Cs6OCl4 (R-3c): theory against experiment

### Lattice constant a
| source | value | notes |
|---|---|---|
| GGA-PBE | 13.58 Å | calculated |
| GGA-PBEsol | 13.13 Å | calculated |
| expt. | 13.247 Å | diffraction |

### Volume
| source | value | notes |
|---|---|---|
| GGA-PBEsol | 37.35 Å³/atom | calculated |
| LDA | 34.35 Å³/atom | calculated |
| HSE | 40.09 Å³/atom | calculated |
| SevenNet-0 (machine-learned potential) | 41.07 Å³/atom | calculated |
| r²SCAN | 39.07 Å³/atom | calculated |
| r2SCAN+rVV10 | 37.38 Å³/atom | calculated |
| GGA-PBE | 41.01 Å³/atom | calculated |
| MACE-MPA-0 (machine-learned potential) | 40.79 Å³/atom | calculated |
| PET-OMat-S+D3(BJ) (machine-learned potential) | 38.77 Å³/atom | calculated |
| PET-OMAD-S (machine-learned potential) | 37.25 Å³/atom | calculated |
| expt. | 38.18 Å³/atom | diffraction |

### Lattice constant c
| source | value | notes |
|---|---|---|
| GGA-PBEsol | 16.52 Å | calculated |
| GGA-PBE | 16.95 Å | calculated |
| expt. | 16.58 Å | diffraction |